Hartree-Fock gives AlNbO4 (aluminum niobate) [Pnc2] (remark: without LO-TO splitting) a highest-frequency Γ mode without LO–TO splitting of 953 cm^-1.

vdW-DF3-opt2 gives TiTaNb2 [F-43m] a volume per atom of 17.5 Å³/atom.

r2SCAN predicts that VRh [Cmmm] (-0.8% uniaxial strain along [001]) has a volume per atom of 13.3 Å³/atom. Measurements on unstrained VRh (P4/mmm) find a volume of 13.58 Å³/atom (diffraction).

LDA predicts that MgCuP [P63mc] (remark: without LO-TO splitting) has a highest-frequency Γ mode without LO–TO splitting of 337 cm^-1.

MACE-MPA-0 (machine-learned potential) predicts that Mg2Zn3O5 [Imm2] has a volume per atom of 12.3 Å³/atom.

r²SCAN+D3(BJ)-ATM+SOC predicts that BiTeF [P3m1] (ε_[11-20] = -0.8%, uniaxial) has a volume per atom of 25.2 Å³/atom.

PBEsol gives RuIrGe2 [Pmc21] a formation enthalpy of -0.30 eV per atom.

SCAN predicts that K4CdP2 [R-3m] has a volume per atom of 35.7 Å³/atom.

PBEsol predicts that PdAuSn [I4mm] (cell parameters taken from AgAuSn) has a calculated band gap Eg of 0.00 eV.

rVV10 gives Hf3TaS6TeSe [Cm] a volume per atom of 23.6 Å³/atom.

PBEsol gives CdAs2 (cadmium diarsenide) [I4122] a lowest zone-centre optic mode frequency (negative when imaginary) of 49.84 cm^-1.

PBEsol gives Ti2InSb3 [P-4m2] a formation enthalpy of -0.31 eV per atom.

M06-SX predicts that Mo2WSe6 [Cm] (at 1.5 gigapascals) has a calculated minimum vertical band gap of 1.784 eV.

PBEsol predicts that NiAgAl [Cmcm] has a density of states N(E) averaged over approximately EF ± 0.2 eV of 0.423 states/eV per atom, a G_Hill of 39.40 GPa, an isotropic Young's modulus in the Voigt–Reuss–Hill (VRH) scheme of 107.5 GPa, a Poisson's ratio (Voigt–Reuss–Hill average) of 0.364, a longitudinal acoustic velocity (polycrystalline average) of 4.875 km/s and a polycrystalline shear wave velocity of 2.251 km/s.

r2SCAN gives Pb2SeTe [P-3m1] a density ρ of 6.505 g/cm3, an avg. NN distance rNN of 3.081 Å, an a-axis lattice constant of 5.354 Å, a lattice constant c of 12.77 Å and an average distance from the Pb site to its 4 nearest neighbors of 3.089 Å.

r²SCAN+D4 predicts that K2NiF4-type dicalcium silicate [I4/mmm] (ε_[110] = +1.6%, uniaxial) has a lowest zone-centre optic mode frequency (negative when imaginary) of 191.5 cm^-1, a mean electronic dielectric constant ε∞ of 3.498 and a directionally averaged long-wavelength refractive index of 1.870. As measured, unstrained Ca2SiO4 (larnite) has a refractive index of 1.715 (at 589 nm, single tabulated value).